DFT results

Task: estimate the LAK result for cubic Cr₂MnZr (F-43m, No. 216).
Answer: electronic density of states near the Fermi level (within about 0.2 eV) 0.843 states/eV per atom and Fermi velocity averaged over the Fermi surface 3.401 10⁵ m/s

Q: What does AM05 give for tetragonal Al₃Co₂Mn (P4/mmm, No. 123)?
A: The electronic density of states near the Fermi level (within about 0.2 eV) is 0.520 states/eV per atom, the degree of spin polarisation around EF is -19.98 % and the highest spin moment of any atom is 1.940 μ_B.

Task: estimate the MS1 result for trigonal In₂Pd₃ (P-3m1, No. 164).
Answer: electronic density of states near the Fermi level (within about 0.2 eV) 0.472 states/eV per atom

Task: estimate the r2SCAN result for Hf2GeN (P63/mmc) (-2.4% biaxial strain in the (0001) plane).
Answer: electronic density of states near the Fermi level (within about 0.2 eV) 0.325 states/eV per atom, elastic strain energy 11.85 meV atom⁻¹ and average in-plane stress (tensile positive) -5.335 GPa

Q: What does WC give for tetragonal Ca₂NSbZn (P4/mmm, No. 123)?
A: The electronic density of states near the Fermi level (within about 0.2 eV) is 0.115 states/eV per atom.

Task: estimate the LDA result for rhombohedral Si₃Sn (R3m, No. 160) (in the unit cell of GeSi₃).
Answer: electronic density of states near the Fermi level (within about 0.2 eV) 0.101 states/eV per atom

Task: estimate the HSE06 result for rhombohedral InNi₃Se₂Sn (R-3m, No. 166).
Answer: electronic density of states near the Fermi level (within about 0.2 eV) 0.326 states/eV per atom

Task: estimate the HSEsol result for V4CrFe (P4/mmm).
Answer: electronic density of states near the Fermi level (within about 0.2 eV) 0.413 states/eV per atom

Task: estimate the PBEsol result for orthorhombic PdPt (Pmmn, No. 59).
Answer: electronic density of states near the Fermi level (within about 0.2 eV) 1.926 states/eV per atom, Fermi velocity averaged over the Fermi surface 2.725 10⁵ m/s, Hill shear modulus 64.42 GPa, VRH-averaged elastic modulus E 177.8 GPa, Poisson's ratio (Voigt–Reuss–Hill average) 0.380 and aggregate compressional wave velocity VP 4.431 km s⁻¹

Task: estimate the rev-vdW-DF2 result for CdI2-type PdTe₂ (under uniaxial strain of +2% in the [11-20] direction, other dimensions fixed).
Answer: electronic density of states near the Fermi level (within about 0.2 eV) 0.511 states/eV per atom, Fermi velocity averaged over the Fermi surface 6.139 10⁵ m/s, elastic strain energy 3.461 meV atom⁻¹ and longitudinal stress in uniaxial tension (+) or compression (−) 2.144 GPa

Q: What does TM give for B2 AlRu (+1.5% shear, axes [001] and [110])?
A: The electronic density of states near the Fermi level (within about 0.2 eV) is 0.789 states/eV per atom, the Fermi velocity averaged over the Fermi surface is 5.582 10⁵ m/s, the elastic strain energy is 1.311 meV atom⁻¹ and the σ_shear is 2.114 GPa.

Q: What does r2SCAN give for tetragonal HfMn₃P₂ (I4mm, No. 107)?
A: The electronic density of states near the Fermi level (within about 0.2 eV) is 0.514 states/eV per atom, the degree of spin polarisation around EF is 13.99 % and the highest spin moment of any atom is 3.648 μ_B.

Q: What does LAK give for cubic NNi₃Sn (Pm-3m, No. 221) (-1.5% equibiaxial strain in (111))?
A: The electronic density of states near the Fermi level (within about 0.2 eV) is 0.584 states/eV per atom, the elastic strain energy is 2.427 meV atom⁻¹ and the average in-plane stress (tensile positive) is -1.947 GPa.

Task: estimate the HISS+SOC result for tetragonal AlMgPt₂ (I4/mmm, No. 139).
Answer: electronic density of states near the Fermi level (within about 0.2 eV) 0.163 states/eV per atom and Fermi velocity averaged over the Fermi surface 13.23 10⁵ m/s

Q: What does AM05 give for cubic Co₄N (Pm-3m, No. 221) (+3% equibiaxial strain in (111))?
A: The electronic density of states near the Fermi level (within about 0.2 eV) is 1.376 states/eV per atom, the degree of spin polarisation around EF is -78.09 %, the highest spin moment of any atom is 1.910 μ_B, the elastic strain energy is 19.09 meV atom⁻¹ and the average in-plane stress (tensile positive) is 10.03 GPa.
Experimentally, Co4N (Pm-3m) has an ordered moment of 1.48 μB (film, for Co, 300 K, XMCD).

Task: estimate the r2SCAN result for orthorhombic Ga₄HfPt₂Zr (Amm2, No. 38).
Answer: electronic density of states near the Fermi level (within about 0.2 eV) 0.347 states/eV per atom

Q: What does BEEF-vdW give for tetragonal CaCo₂GaSi (I4mm, No. 107)?
A: The electronic density of states near the Fermi level (within about 0.2 eV) is 0.579 states/eV per atom.

Q: What does PBEsol give for orthorhombic CsTe₃V (C222₁, No. 20) (in the unit cell of CsVSe₃)?
A: The electronic density of states near the Fermi level (within about 0.2 eV) is 0.283 states/eV per atom.

Task: estimate the LDA result for hexagonal Li₅Pt (P-62m, No. 189).
Answer: electronic density of states near the Fermi level (within about 0.2 eV) 0.290 states/eV per atom

Q: What does r2SCAN give for MgTiZn (P4/nmm) (on the lattice of MgHfZn)?
A: The electronic density of states near the Fermi level (within about 0.2 eV) is 0.660 states/eV per atom, the orientationally averaged unscreened plasma frequency is 3.669 eV, the intraband plasma energy for polarisation parallel to the basal plane is 4.162 eV, the ωp ∥ c is 2.399 eV, the (ρλ)_avg over directions is 15.57 10⁻¹⁶ Ω m² and the product of resistivity and electron mean free path in the ab plane is 12.40 10⁻¹⁶ Ω m².

Q: What does r2SCAN give for hexagonal B₂Ni (P6₃/mmc, No. 194)?
A: The electronic density of states near the Fermi level (within about 0.2 eV) is 0.406 states/eV per atom.

Task: estimate the r²SCAN+SOC result for tetragonal RhTa₅ (P4/mmm, No. 123) (+2% (001) biaxial strain, out-of-plane dimension fixed).
Answer: electronic density of states near the Fermi level (within about 0.2 eV) 0.833 states/eV per atom, elastic strain energy 20.80 meV atom⁻¹ and average in-plane stress (tensile positive) 9.110 GPa

Q: What does rMS-RPBEl give for cubic SiTa (P2₁3, No. 198)?
A: The electronic density of states near the Fermi level (within about 0.2 eV) is 0.315 states/eV per atom.

Q: What does BEEF-vdW give for hexagonal Ag₅Rb (P6/mmm, No. 191) (remark: doubtful)?
A: The electronic density of states near the Fermi level (within about 0.2 eV) is 0.270 states/eV per atom.

Task: estimate the N12 result for cubic CdCs₂F₆Na (Fm-3m, No. 225) (remark: doubtful: the average over energy may be far from the value at the Fermi level itself, and can even change the other way).
Answer: electronic density of states near the Fermi level (within about 0.2 eV) 0.893 states/eV per atom

Q: What does LDA give for tetragonal AsCaGeRu₂ (I4mm, No. 107) (+1% (100) biaxial strain, out-of-plane dimension fixed)?
A: The electronic density of states near the Fermi level (within about 0.2 eV) is 0.544 states/eV per atom.

Task: estimate the HSE06 result for rhombohedral GaNiSb (R-3m, No. 166).
Answer: electronic density of states near the Fermi level (within about 0.2 eV) 0.325 states/eV per atom

Q: What does r2SCAN give for TiZn2Ge (P4/mmm) (on the lattice of HfZn2Ge)?
A: The electronic density of states near the Fermi level (within about 0.2 eV) is 0.359 states/eV per atom, the Fermi velocity averaged over the Fermi surface is 5.858 10⁵ m/s, the orientationally averaged unscreened plasma frequency is 5.067 eV, the intraband plasma energy for polarisation parallel to the basal plane is 5.224 eV, the ωp ∥ c is 4.738 eV and the (ρλ)_avg over directions is 14.48 10⁻¹⁶ Ω m².

Task: estimate the PBEsol result for cubic CuGeZn (F-43m, No. 216) (in the unit cell of AuZnGe).
Answer: electronic density of states near the Fermi level (within about 0.2 eV) 0.360 states/eV per atom, Fermi velocity averaged over the Fermi surface 10.17 10⁵ m/s, orientationally averaged unscreened plasma frequency 7.393 eV and (ρλ)_avg over directions 9.537 10⁻¹⁶ Ω m²

Task: estimate the r2SCAN result for TiNiCo4 (F-43m) (on the lattice of TiIrCo4) (remark: doubtful).
Answer: electronic density of states near the Fermi level (within about 0.2 eV) 1.125 states/eV per atom, degree of spin polarisation around EF -61.83 % and highest spin moment of any atom 1.839 μ_B

Task: estimate the r²SCAN+SOC result for tetragonal BaGaSr₂ (P4mm, No. 99).
Answer: electronic density of states near the Fermi level (within about 0.2 eV) 0.752 states/eV per atom and Fermi velocity averaged over the Fermi surface 3.273 10⁵ m/s

Task: estimate the TM result for tetragonal AuCa₂Sr (P4mm, No. 99).
Answer: electronic density of states near the Fermi level (within about 0.2 eV) 0.922 states/eV per atom and Fermi velocity averaged over the Fermi surface 3.616 10⁵ m/s